Computed values

Crystal & Space group & Theory & Cell volume per atom [Å³/atom] & measured \\
\hline
ErSi2 & P6/mmm, no. 191 & optB88-vdW & 18.8 & - \\
LaFe4Sb12 & Im-3 & vdW-DF-cx & 22.0 & - \\
RbCaF3 & Pm-3m, no. 221 & r²SCAN & 17.6 & volume 17.56 Å³/atom (diffraction) \\
EuVO4 & I41/amd & r2SCAN+rVV10 & 13.8 & - \\
SrCu2O2 & I41/amd, no. 141 & HSE06+D3 & 14.0 & - \\
antifluorite Rb2S & Fm-3m, no. 225 & LDA & 35.5 & volume 37.31 Å³/atom (diffraction) \\
BaTiSi3O9 & P-6c2 & revPBE+D3 & 13.6 & volume 13.31 Å³/atom (diffraction) \\
Na2CdSnS4 & C2, no. 5 & PBE0 & 26.9 & - \\
L12 ZrRh3 & - & B3LYP & 15.6 & volume 15.14 Å³/atom (diffraction) \\
NaMnF3 & Pnma & r²SCAN & 12.5 & volume 12.76 Å³/atom (diffraction) \\
In2BP3O12 & P63/m & optB88-vdW & 12.7 & volume 12.42 Å³/atom (293 K, diffraction) \\
Na2SrGeS4 & R3c, no. 161 & LDA & 21.8 & volume 23.15 Å³/atom (296 K, diffraction) \\
HfAu & P4/nmm, no. 129 & r²SCAN & 19.2 & - \\
GaF3 & R-3c, no. 167 & GGA-PBEsol & 11.8 & volume 11.77 Å³/atom (293 K, diffraction) \\
Ru2TiSi & Fm-3m, no. 225 & HSE & 13.1 & - \\
Au2HfAl & Fm-3m & SCAN & 17.2 & - \\
CuNb3O8 & P21/c, no. 14 & r²SCAN & 11.6 & volume 11.67 Å³/atom (diffraction) \\
ZnAs & Pbca, no. 61 & RPBE & 20.8 & volume 19.46 Å³/atom (100 K, diffraction) \\
CsCl-type TiFe & - & BEEF-vdW & 12.9 & volume 13.18 Å³/atom (diffraction) \\
L21 Co2MnSn & - & r2SCAN+D4 & 13.1 & volume 13.57 Å³/atom (diffraction) \\
marcasite-type RuAs2 & Pnnm & revPBE+D3 & 16.3 & volume 16.61 Å³/atom (diffraction) \\
NaB3O5 & P21/c & r2SCAN+D4 & 10.9 & volume 11.12 Å³/atom (diffraction) \\
MAX-phase Ti2GeC & - & r2SCAN, at 300 K with vibrations & 13.4 & - \\
MnI2 & P-3m1, no. 164 & BEEF-vdW & 37.3 & - \\
α-Cd3P2 & P42/nmc & r²SCAN & 23.8 & Cd3P2 (Pn-3m): volume 22.25 Å³/atom (diffraction) \\
MoSi2-type Hf2Cu & I4/mmm, no. 139 & revTPSS & 18.1 & volume 18.64 Å³/atom (diffraction) \\
CdI2-type TiTe2 & - & r2SCAN0 & 29.1 & volume 26.76 Å³/atom (diffraction) \\
ZrS3 & P21/m, no. 11 & HSEsol & 20.8 & - \\
AlH3 & R-3c, no. 167 & revTPSS & 8.0 & AlH3 (Pnnm): volume 9.52 Å³/atom (293 K, diffraction) \\
Sc5Ge3 & P63/mcm, no. 193 & PBE0 & 20.0 & - \\
α-NiS & P63/mmc, no. 194 & r2SCAN+D4 & 13.9 & volume 13.60 Å³/atom (diffraction) \\
NiAs-type PtPb & - & revTPSS & 21.9 & volume 21.49 Å³/atom (diffraction) \\